Computed values

tetragonal Fe1 Mn4 Ni4 Pt1 (No. 99), -0.8% equibiaxial strain in (001) by r2SCAN -> computed Eg 0.0 eV
trigonal Au3 Cu1 In2 Sn3 (No. 156) by vdW-DF3-opt2 (remark: doubtful) -> DOS within ~0.2 eV of EF 0.307 states/eV per atom
sphalerite zinc telluride, applied [110]–[001] shear of +1.2% by HISS -> electron effective mass 0.13 m_0 [expt.: unstrained ZnTe (F-43m): electron mass = 0.12 m_e (weighted average over directions)]
HCl (Pnma) by rev-vdW-DF2 (remark: doubtful: two programs disagree under rev-vdW-DF2) -> atomic volume 18 Å^3/atom [expt.: HCl (Cmc21): volume = 19.77 Å³/atom (diffraction)]
NaCl-type gallium(II) telluride, ε_[001] = +1.5%, uniaxial by r2SCAN -> computed Eg 0.0 eV [expt.: unstrained GaTe (monoclinic layered, C2/m): band gap = 1.66 eV (photoluminescence)]
triclinic C3 Cu2 S3 (No. 2) by SOGGA -> DOS within ~0.4 eV of EF 0.229 states/eV per atom
monoclinic Cu1 S3 Ti1 (No. 11) by r2SCAN+rVV10 -> computed Eg 0.0 eV
Fe6GaGe (P-6m2) by EV93 -> DOS within ~0.2 eV of EF 0.591 states/eV per atom, spin polarization near EF -26.59 %, maximum spin magnetic moment on a single atom 2.344 μ_B
tetragonal Ag1 Ga2 Sc2 (No. 127) by PBEsol -> K0 92 GPa
triclinic C₂₀H₂₈S₄ (No. 2) by HSE06+D3 -> computed Eg 2.3 eV
orthorhombic As4 Rb4 Ti1 Zr1 (No. 23) by r2SCAN -> electron effective mass 1.63 m_0
tetragonal Co4 Mn3 Pb1 (No. 123), in the unit cell of Mn₃Co₄Ge by PBEsol -> magnetic moment 1.6 Bohr magnetons per atom
trigonal Cd3 S6 Te2 Zn5 (No. 156), -1.6% equibiaxial strain in (0001) by r2SCAN -> atomic volume 23 Å^3/atom
Hf3Mo2C2N3 (R3m) by PBEsol -> mass density 11.81 g/cm^3, mean nearest-neighbour distance 2.192 angstrom, cell parameter a 3.199 angstrom, cell parameter along the c axis 37.73 angstrom, ⟨dNN⟩ (Mo site, 6-fold coordination) 2.209 angstrom
orthorhombic Cd2 Pb2 S3 Se1 (No. 25) by MACE-MPA-0 (machine-learned potential) (remark: without LO-TO splitting) -> ω_max(Γ) 228 cm⁻¹
tetragonal Fe1 Pd1 Sb2 Ti2 (No. 122), pressurized to 2.5 GPa by HSE06 -> cell parameter a 5.975 angstrom, cell parameter along the c axis 11.79 angstrom, mass density 7.916 g/cm^3, mean nearest-neighbour distance 2.537 angstrom
monoclinic La1 O6 Sr2 W1 (No. 12), +0.5% equibiaxial strain in (001) by AM05 -> DOS within ~0.2 eV of EF 0.416 states/eV per atom
Y2ScGaN4 (Cmmm) by PBE0 -> computed Eg 2.4 eV
orthorhombic Ag1 Mo1 Pt1 (No. 65) by PET-OMat-S (machine-learned potential) -> atomic volume 16 Å^3/atom
hexagonal C1 In1 Mo1 Ti1 (No. 186) by r2SCAN -> cell parameter a 3.104 angstrom, cell parameter along the c axis 14.04 angstrom, mass density 7.673 g/cm^3, mean nearest-neighbour distance 2.325 angstrom
trigonal Fe1 I1 Y1 (No. 164) by LDA -> computed Eg 0.0 eV
MgSbTe2Cl (C2/m) by PBEsol -> enthalpy of formation -0.7 eV per atom
trigonal Co3 Ir3 Mo4 (No. 156) by r2SCAN -> mass density 13.48 g/cm^3, mean nearest-neighbour distance 2.629 angstrom, cell parameter a 2.719 angstrom, cell parameter along the c axis 21.89 angstrom, ⟨dNN⟩ (Ir site, 12-fold coordination) 2.679 angstrom
orthorhombic Ir5 Mn1 Ti2 (No. 38) by vdW-DF-cx -> DOS within ~0.2 eV of EF 0.835 states/eV per atom, spin polarization near EF -6.04 %, maximum spin magnetic moment on a single atom 2.903 μ_B
trigonal Pt2 Se5 Te3 Zr2 (No. 156) by r2SCAN+D3(BJ) -> DOS within ~0.4 eV of EF 0.275 states/eV per atom
monoclinic Fe3 Ni7 (No. 12) by r2SCAN -> enthalpy of formation -0.1 eV per atom
Ca6AlSnO2 (Fm-3m), -1.5% biaxial strain in the (001) plane by r2SCAN -> atomic volume 22 Å^3/atom
cubic Cr1 Tl1 (No. 227) by SevenNet-0 (machine-learned potential) -> atomic volume 22 Å^3/atom
Co2Pt2Ni3 (Cmmm) by r2SCAN -> atomic volume 12 Å^3/atom
Ru3IrGa4 (R-3m) by r2SCAN -> enthalpy of formation -0.4 eV per atom
monoclinic Br7 S1 Ta3 (No. 8), ε_[010] = +1.5%, uniaxial by r2SCAN+D3(BJ) -> median energy of optical excitations 5.337 eV, E(ε) − E(0) 1.665 meV/atom, axial stress under uniaxial loading (tensile positive) 1.450 GPa
tetragonal tantalum phosphide (No. 109), ε_[001] = +2%, uniaxial by r2SCAN -> cell parameter a 3.304 angstrom, cell parameter along the c axis 11.64 angstrom, mass density 11.07 g/cm^3, mean nearest-neighbour distance 2.534 angstrom, shortest center-to-vertex distance in the Ta coordination polyhedron 2.534 angstrom, distance from Ta to its farthest first-shell neighbor 2.540 angstrom [expt.: unstrained TaP (I41md): density = 11.143 g/cm³ (X-ray); unstrained TaP (NbAs type, I41md): a = 3.319, c = 11.341 Å]